Computed values

When Rb2SnO2 (P212121) is calculated with HSE06, the calculated band gap is 3.02 eV.
We ran HSE06 on K3I2Br (P-3m1) and found that its calculated band gap is 4.86 eV.
We ran HSE06 on Hf₃GeO₈ (I4̄2m, No. 121) and found that its calculated band gap is 6.39 eV.
When Cs₂PdAs₂ (Cmcm, No. 63) is calculated with HSE06, the calculated band gap is 1.41 eV.
We ran r2SCAN on Ba4Y2Fe2O11 (Pmc21) and found that its calculated band gap is 0.77 eV.
We ran HSE06 on RbYMnWO₆ (P2₁, No. 4) and found that its calculated band gap is 3.26 eV.
When LiMgP (F-43m) is measured, the band gap is 2.3 eV (cubic MgAgAs type (C1b, half-Heusler), powder, 300 K, UV-Vis diffuse reflectance). We ran HSE06 on half-Heusler LiMgP (F4̄3m, No. 216) and found that its calculated band gap is 2.16 eV.
We ran HSE06 on ZnTeO4 (F-43m) and found that its calculated band gap is 3.90 eV.
We ran HSE06 on CuInSiS₄ (I4̄, No. 82) and found that its calculated band gap is 2.72 eV.
When Ca2LaO2(AsO4) (Cmc21) (no spin) is calculated with r2SCAN, the calculated band gap is 3.59 eV.
We ran HSE06 on Ga2AlPSe3 (Cm) and found that its calculated band gap is 1.59 eV.
Experimentally, BaZrN2 (P4/nmm) has a band gap of 1.97 eV (polycrystal, optical absorption edge). We ran r2SCAN on BaZrN₂ (P4/nmm, No. 129) and found that its calculated band gap is 1.47 eV.
When Ba₃Y₂O₆ (I4/mmm, No. 139) is calculated with HSE06, the calculated band gap is 3.99 eV.
We ran HSE06 on Bi₄SiTe₇ (P3̄m1, No. 164) and found that its calculated band gap is 0.76 eV.
We ran r2SCAN on BaPtH₆ (R3̄m, No. 166) and found that its calculated band gap is 3.19 eV.
Measurements on Th3N4 (R-3m) find a band gap of 1.7 eV. We ran HSE06 on Th₃N₄ (trithorium tetranitride) (R3̄m, No. 166) and found that its calculated band gap is 2.39 eV.
We ran HSE06 on ScHBr₂ (P6₃/mmc, No. 194) and found that its calculated band gap is 3.65 eV.
We ran HSE06 on AgVI₃ (R3̄, No. 148) and found that its calculated band gap is 3.37 eV.
When Cu₂VO₅ (Pnnm, No. 58) is calculated with HSE06, the calculated band gap is 1.96 eV.
We ran HSE06 on CaY₆Si₂S₁₄ (P3, No. 143) and found that its calculated band gap is 3.02 eV.
We ran HSE06 on K2Se2 (P-62m) and found that its calculated band gap is 1.70 eV.
We ran r2SCAN on Fe₃Al₂Si₄ (Cmcm, No. 63) and found that its calculated band gap is 0.00 eV.
We ran HSE06 on Ti3O3N2 (Cmcm) and found that its calculated band gap is 2.78 eV.
When Bi2Si3O9 (P63/m) is calculated with HSE06, the calculated band gap is 5.09 eV.